Calculated properties

Ba$_3$Al$_2$Sn$_2$ in Immm | DFT (r2SCAN) | cell volume per atom 36.0 Å^3/atom [experiment: volume 35.41 Å³/atom (diffraction)]
In3GaAl2Sb6 in Cm | DFT (PBEsol) | cell volume per atom 31.8 Å^3/atom
Pt$_2$Ag$_2$AlAs in P4mm | PET-OMAD-S (machine-learned potential) | cell volume per atom 16.8 Å^3/atom
ordered AlP$_{0.6}$As$_{0.4}$ in R3m | DFT (PBE) | cell volume per atom 22.2 Å^3/atom
Cd$_2$SbCl in R$\bar{3}$m | PET-OMat-S (machine-learned potential) | cell volume per atom 28.0 Å^3/atom
PdCo5 in P-6m2, -1.2% biaxial strain in the (11-20) plane | DFT (PBE) | cell volume per atom 11.6 Å^3/atom
LuInTa$_2$O$_8$ in P2, +1.5% isotropic strain within the (001) plane | PET-OMat-S+D3(BJ) (machine-learned potential) | cell volume per atom 12.6 Å^3/atom
vacancy-ordered double perovskite Cs$_2$SnCl$_6$ | MACE-MPA-0 (machine-learned potential) | cell volume per atom 34.6 Å^3/atom [experiment: volume 30.77 Å³/atom (diffraction)]
HfTi$_2$Nb$_2$N$_5$ in R3m | DFT (r2SCAN) | cell volume per atom 10.4 Å^3/atom
Re$_2$S$_4$Cl$_5$ in P1 | rev-vdW-DF2 | cell volume per atom 25.6 Å^3/atom
GaS in P$\bar{6}$m2 | SevenNet-0+D3(BJ) (machine-learned potential) | cell volume per atom 21.4 Å^3/atom [experiment: GaS (P63/mmc): volume 21.57 Å³/atom (diffraction)]
Sr$_2$VSnS$_6$ in P$\bar{3}$m1 | DFT (PBEsol) | cell volume per atom 22.1 Å^3/atom
fluorite-type NbH$_2$ | PW91 | cell volume per atom 7.9 Å^3/atom [experiment: volume 7.92 Å³/atom (diffraction)]
ordered NiSi$_{0.75}$Ge$_{0.25}$ in Pm, -1.2% isotropic strain within the (010) plane | DFT (PBEsol) | cell volume per atom 12.1 Å^3/atom
FeCoB$_2$ in P2$_1$/m | DFT (PBEsol) | cell volume per atom 7.6 Å^3/atom
tetragonal BaTiO$_3$, +1% isotropic strain within the (110) plane | rigid-ion Morse (force field) (remark: doubtful) | cell volume per atom 13.0 Å^3/atom [experiment: unstrained BaTiO3 (P4mm): volume 12.86 Å³/atom (diffraction)]